With DFT (PBEsol), we obtain for Ba₂FeTaO₆ (barium iron tantalate) [Fm-3m, No. 225] a largest single-site spin moment (m_max) of 3.951 μ_B.
Calculations on Ba1 F4 O1 V1 [Fdd2, No. 43] with PBE+U yield a largest single-site spin moment (m_max) of 1.070 μ_B.
Calculations on Al2 Cs2 O7 V2 [Cm, No. 8] with PBE+U yield a largest single-site spin moment (m_max) of 1.580 μ_B.
With DFT (PBE), we obtain for Co1 O6 Zn5 [P3m1, No. 156] (ε_biax = +1% in the (0001) plane) a largest single-site spin moment (m_max) of 2.655 μ_B.
Calculations on Cl2 Fe1 H4 O2 [C2/m, No. 12] with PBEsol+U yield a largest single-site spin moment (m_max) of 3.774 μ_B.
With DFT-LDA, we obtain for Mn2 P2 S3 Se3 [R3, No. 146] a largest single-site spin moment (m_max) of 4.027 μ_B. Experimentally, MnPS1.5Se1.5 (alloy, layered rhombohedral, MnPSe3 type, R-3) has an ordered moment of 4.37 μB (for Mn, 15 K, neutron magnetic PDF).
Calculations on Cd1 Cs2 F6 Ni1 [P4/mmm, No. 123] with DFT (r2SCAN) yield a largest single-site spin moment (m_max) of 1.750 μ_B.
With DFT-LDA, we obtain for MnCl₂ (manganese(II) chloride) [C2/m, No. 12] (ε_biax = -2% in the (001) plane) a largest single-site spin moment (m_max) of 4.672 μ_B, a strain-induced change in total energy of 4.446 meV atom⁻¹ and a mean in-plane stress (negative in compression) of -1.775 GPa.
Calculations on NiGa₂S₄ (nickel gallium sulfide) [C2/m, No. 12] (+1% strain applied along the [010] axis) with rev-vdW-DF2 yield a largest single-site spin moment (m_max) of 1.069 μ_B, a strain-induced change in total energy of 0.547 meV atom⁻¹ and an applied uniaxial stress (σ > 0 for tension) of 1.010 GPa.
With DFT (r2SCAN), we obtain for Nb1 O8 Ti2 V1 [Cm, No. 8] a largest single-site spin moment (m_max) of 1.740 μ_B.
With PBE+U, we obtain for Mn2TiMoO7 [Cm] (on the lattice of Mn2GeMoO7) a largest single-site spin moment (m_max) of 4.489 μ_B.
With DFT (r2SCAN), we obtain for Co₂SiO₄ (cobalt orthosilicate) [P2₁/c, No. 14] a largest single-site spin moment (m_max) of 2.710 μ_B. Experiment gives Co2SiO4 (Pnma) an ordered moment of 3.35 μB (single crystal, for Co, Co2 site (4c), neutron diffraction).
With PBE+U, we obtain for Co1 Mg2 O6 V1 [P2₁/m, No. 11] a largest single-site spin moment (m_max) of 0.000 μ_B.
Calculations on SrNi3Cr4O12 [Im-3] with DFT (r2SCAN) yield a largest single-site spin moment (m_max) of 2.250 μ_B.
With hybrid DFT (HSE06), we obtain for F3 Hg1 Ni1 [Pm-3m, No. 221] a largest single-site spin moment (m_max) of 1.820 μ_B.
With DFT (PBE), we obtain for B6 Fe14 Y3 Zr1 [P6/mmm, No. 191] a largest single-site spin moment (m_max) of 2.340 μ_B.
Calculations on La1 O6 Ru1 Sr2 [R-3, No. 148] (ε_biax = +3% in the (11-20) plane) with DFT (PBE) yield a largest single-site spin moment (m_max) of 1.565 μ_B, a strain-induced change in total energy of 14.24 meV atom⁻¹ and a mean in-plane stress (negative in compression) of 4.846 GPa.
With hybrid DFT (HSE06), we obtain for Cs2 Mn1 Te2 [Ibam, No. 72] (uniaxial strain ∥ [010]: -4.5%, transverse dimensions constant) a largest single-site spin moment (m_max) of 4.480 μ_B.
Calculations on Cr1 Sb5 Ti10 [I422, No. 97] with DFT (PBE) yield a largest single-site spin moment (m_max) of 0.000 μ_B.
Calculations on Mn1 O4 Ru1 [C2/m, No. 12] with DFT (r2SCAN) yield a largest single-site spin moment (m_max) of 4.350 μ_B.
With DFT (PBE), we obtain for Mn2 O6 Sc1 Y1 [P-3m1, No. 164] (remark: not the ground state) a largest single-site spin moment (m_max) of 3.651 μ_B.
Calculations on Ba1 Ge2 O7 V1 [Cmcm, No. 63] with DFT (r2SCAN) yield a largest single-site spin moment (m_max) of 1.060 μ_B.
Calculations on Fe2 O6 Pb1 Sn1 [R3, No. 146] (-2.4% strain applied along the [0001] axis) with PBE+U yield a largest single-site spin moment (m_max) of 4.110 μ_B.
With PBE+U, we obtain for Cs1 F6 Fe1 Mg1 [Imma, No. 74] a largest single-site spin moment (m_max) of 4.430 μ_B.